Calculated properties

Compound & Symmetry & Case & experimental value & Theory & Result \\
\hline
HfSiTe (hafnium silicon telluride) & P4/nmm, No. 129 & - & volume 21.84 Å³/atom (diffraction) & r²SCAN+D4 & mean atomic volume 22.4 Å³ per atom \\
NaZnAl13Te20 & P1 & - & - & r²SCAN & mass density 4.35 g cm⁻³; energy relative to competing phases 8 meV atom⁻¹; energy of cohesion 3.29 eV/atom \\
SnSe & Cmcm & - & formation enthalpy -94.5 kJ/mol (β, 298 K) & HSE06+D3 & E$_{form}$ -0.49 eV/atom \\
Au$_4$Bi$_2$Sb$_3$ & P6$_3$/mmc, No. 194 & - & - & r²SCAN+D4 & mean atomic volume 24.8 Å³ per atom \\
Co$_3$Ir$_3$Al$_2$ & P4/mmm, No. 123 & (103) face & - & r²SCAN & specific surface energy 2.37 J/m2 \\
BaBi4Ti4O15 & P1 & - & BaBi4Ti4O15 (orthorhombic Aurivillius, Cmc21): optical gap 3.2 eV (direct, UV-vis absorption) & HSE & calculated direct band gap 3.97 eV \\
PbPd$_7$BrF$_{15}$ & R3, No. 146 & - & - & r²SCAN0 & E$_{form}$ -1.66 eV/atom \\
HfFe$_3$Al$_2$ & P$\bar{3}$m1, No. 164 & - & - & r²SCAN & mean atomic volume 13.8 Å³ per atom \\
Bi$_6$Zn$_2$Te$_4$Se$_2$S$_5$ & P$\bar{3}$m1, No. 164 & - & - & r²SCAN+rVV10 & mean atomic volume 28.3 Å³ per atom \\
Ca2AgZn3As4 & P-3m1 & - & - & r²SCAN & E$_{form}$ -0.69 eV/atom \\
NiTi(PO$_4$)$_2$ & P2$_1$/c, No. 14 & - & - & r²SCAN+U & mass density 3.69 g cm⁻³; energy relative to competing phases 43 meV atom⁻¹ \\
Mn$_3$ScN$_4$ & I4/mmm, No. 139 & - & - & r²SCAN & mean atomic volume 9.8 Å³ per atom \\
LiCu$_2$P & P$\bar{3}$m1, No. 164 & - & - & DFT-LDA & mass density 5.60 g cm⁻³; energy relative to competing phases 43 meV atom⁻¹; Fermi-level density of states 0.11 per eV per atom \\
BaNd$_2$PdO$_5$ & P4/mbm, No. 127 & (101) face & - & r²SCAN+rVV10 & specific surface energy 1.51 J/m2 \\
RbNbO3 & Pm-3m & - & - & r²SCAN & net magnetization 0.00 μ_B/atom \\
CuGe$_2$N$_3$ & Cmc2$_1$, No. 36 & - & - & r²SCAN+rVV10 & mean atomic volume 11.1 Å³ per atom \\